1. BaMnF$_{4}$ (barium manganese fluoride) (Cmc2$_{1}$, no. 36): DFT (PBE) computed band gap 2.70 eV
2. OsSb$_{2}$ (osmium diantimonide) (Pnnm, no. 58), using the r²SCAN-relaxed structure: DD-r2SCANH with spin-orbit coupling computed band gap 0.81 eV [experimental value: band gap = 0.2 eV]
3. SmBiW2O9 (Pnma): HSE06+D3 (remark: 4f levels left out) computed band gap 4.33 eV
4. Tl$_{2}$SnS$_{3}$ (C2/m, no. 12): rVV10 computed band gap 0.65 eV [experimental value: band gap = 1.44 eV (monoclinic)]
5. delta-NaAsSe$_{2}$: hybrid DFT (HSE06) computed band gap 1.82 eV [experimental value: NaAsSe2 (Pc): optical gap = 1.87 eV (roughly, from a Tauc plot that assumes a direct gap, at room temperature, by diffuse reflectance, on a powder)]
6. galena (lead sulfide) (Fm$\bar{3}$m, no. 225), after r2SCAN+rVV10 structural relaxation: HISS computed band gap 0.97 eV [experimental value: band gap = 0.41 eV (direct)]
7. LiV$_{3}$O$_{8}$ (lithium trivanadate) (P2$_{1}$/m, no. 11): r2SCANh computed band gap 2.73 eV
8. Ba$_{3}$GeS$_{5}$ (Pnma, no. 62): LAK computed band gap 2.74 eV [experimental value: band gap = 3.0 eV (orthorhombic, single crystal)]